DFT results

Formula & Symmetry & System & Theory & Remark & Result & expt. \\
\hline
RuHf3N4 & R-3m, #166 & - & DFT (PBE) & - & D(E) averaged from about 0.2 eV below to about 0.2 eV above E_F 0.238 states/eV per atom & - \\
Ti3ZrSi4 & Pm, #6 & - & RPBE & - & D(E) averaged from about 0.2 eV below to about 0.2 eV above E_F 0.325 states/eV per atom & - \\
Y2CuO4 & I4/mmm & - & PW91 & doubtful & D(E) averaged from about 0.2 eV below to about 0.2 eV above E_F 0.097 states/eV per atom & - \\
AgCuMn2Sb2 & P-4m2 & +1.5% biaxial strain in the (001) plane & DFT (PBE) & - & D(E) averaged from about 0.2 eV below to about 0.2 eV above E_F 0.521 states/eV per atom; maximum local spin moment 3.519 Bohr magnetons & - \\
TaTiSi4 & F222, #22 & under biaxial strain of -1% in the (010) plane & DFT (r2SCAN) & - & D(E) averaged from about 0.2 eV below to about 0.2 eV above E_F 0.242 states/eV per atom; strain energy 4.793 meV/atom; average in-plane stress (σ_xx + σ_yy)/2 (tensile > 0) -5.343 GPa & - \\
cubic Mn3Ga & Fm-3m & +4.5% uniaxial strain along [110] & DFT-LDA & - & D(E) averaged from about 0.2 eV below to about 0.2 eV above E_F 1.071 states/eV per atom; ⟨v_F⟩ 1.673 10⁵ m/s; maximum local spin moment 2.203 Bohr magnetons & unstrained Mn3Ga (I4/mmm): ordered moment = 2 μB (powder, for Mn, neutron diffraction) \\
CsB2C6 & Amm2, #38 & -1.6% uniaxial deformation along [010] & DFT (PBE) & doubtful: the k-mesh, or the interpolation on it, may be too coarse & D(E) averaged from about 0.2 eV below to about 0.2 eV above E_F 0.214 states/eV per atom & - \\
LuAuPF & R3m & - & DFT (r2SCAN) & - & D(E) averaged from about 0.2 eV below to about 0.2 eV above E_F 0.258 states/eV per atom; ⟨v_F⟩ 3.317 10⁵ m/s & - \\
Ru2W & Fd-3m, #227 & lattice fixed to that of NbRu2 & rSCAN & - & D(E) averaged from about 0.2 eV below to about 0.2 eV above E_F 1.357 states/eV per atom & - \\
Nb2S3Te & P3m1, #156 & - & DFT (PBE) & - & D(E) averaged from about 0.2 eV below to about 0.2 eV above E_F 0.940 states/eV per atom & - \\
rutile vanadium(IV) oxide & P4_2/mnm, #136 & -1% uniaxial deformation along [001] & DFT (PBEsol) & - & D(E) averaged from about 0.2 eV below to about 0.2 eV above E_F 0.514 states/eV per atom; electron spin polarization in an energy window around E_F 74.62 %; maximum local spin moment 0.989 Bohr magnetons; strain energy 1.124 meV/atom; uniaxial stress σ (positive in tension) -3.428 GPa & - \\
Ni5PdFeMn & Amm2, #38 & -3.6% uniaxial deformation along [010] & DFT (PBE) & - & D(E) averaged from about 0.2 eV below to about 0.2 eV above E_F 0.718 states/eV per atom; electron spin polarization in an energy window around E_F -45.19 %; maximum local spin moment 3.434 Bohr magnetons; strain energy 6.916 meV/atom; uniaxial stress σ (positive in tension) -4.903 GPa & - \\
Au2LiAs2 & I4/mmm, #139 & lattice fixed to that of LiAu2P2 & DFT (PBEsol) & - & D(E) averaged from about 0.2 eV below to about 0.2 eV above E_F 0.206 states/eV per atom & - \\
BiAuHg2 & F-43m, #216 & - & revPBE & doubtful: the k-mesh, or the interpolation on it, may be too coarse & D(E) averaged from about 0.2 eV below to about 0.2 eV above E_F 0.519 states/eV per atom; ⟨v_F⟩ 7.846 10⁵ m/s & - \\
aluminium & Fm-3m, #225 & - & SCAN & - & D(E) averaged from about 0.2 eV below to about 0.2 eV above E_F 0.371 states/eV per atom; ⟨v_F⟩ 15.12 10⁵ m/s; modulus of rigidity (Hill average) 21.67 GPa; Hill-averaged Young's modulus 59.60 GPa; elastic stiffness coefficient c11 108.6 GPa; elastic stiffness coefficient c12 65.08 GPa & shear modulus = 27 GPa (99.5% pure), Young's modulus = 72 GPa (fcc, 293 K), C11 = 108 GPa (fcc, single crystal, 298 K), C12 = 60.9 GPa (fcc, single crystal) \\
TiMoTe4 & P-6m2 & - & DFT-LDA & - & D(E) averaged from about 0.2 eV below to about 0.2 eV above E_F 0.358 states/eV per atom & - \\
TiSSe & - & sheet & DFT-LDA & - & D(E) averaged from about 0.2 eV below to about 0.2 eV above E_F 0.284 states/eV per atom & - \\
zirconium(III) nitride & Fm-3m, #225 & lattice fixed to that of TiN & LAK & - & D(E) averaged from about 0.2 eV below to about 0.2 eV above E_F 0.257 states/eV per atom; ⟨v_F⟩ 12.35 10⁵ m/s & - \\
RuTiSr2O6 & P4/mmm, #123 & - & DFT (PBE) & - & D(E) averaged from about 0.2 eV below to about 0.2 eV above E_F 0.351 states/eV per atom; electron spin polarization in an energy window around E_F 21.77 %; maximum local spin moment 0.483 Bohr magnetons & - \\
FePt2Au & P4/mmm & - & WC & not the ground state & D(E) averaged from about 0.2 eV below to about 0.2 eV above E_F 0.952 states/eV per atom; ⟨v_F⟩ 3.090 10⁵ m/s; electron spin polarization in an energy window around E_F -64.09 %; maximum local spin moment 3.222 Bohr magnetons & - \\
In2Pt & Fm-3m, #225 & - & DFT-LDA & - & D(E) averaged from about 0.2 eV below to about 0.2 eV above E_F 0.368 states/eV per atom; ⟨v_F⟩ 11.58 10⁵ m/s & - \\
Re6SiGeC2 & P4/mmm & - & DFT (PBEsol) & - & D(E) averaged from about 0.2 eV below to about 0.2 eV above E_F 0.980 states/eV per atom & - \\
Mn2Sb2O5 & P-3m1, #164 & - & PBE+D2 & doubtful: the average over energy may be far from the value at the Fermi level itself, and can even change the other way & D(E) averaged from about 0.2 eV below to about 0.2 eV above E_F 0.112 states/eV per atom; electron spin polarization in an energy window around E_F 73.51 % & - \\
tantalum disulphide & - & two-dimensional crystal & DFT (r2SCAN) & - & D(E) averaged from about 0.2 eV below to about 0.2 eV above E_F 0.515 states/eV per atom; mean 2D Young's modulus 93.47 N/m & - \\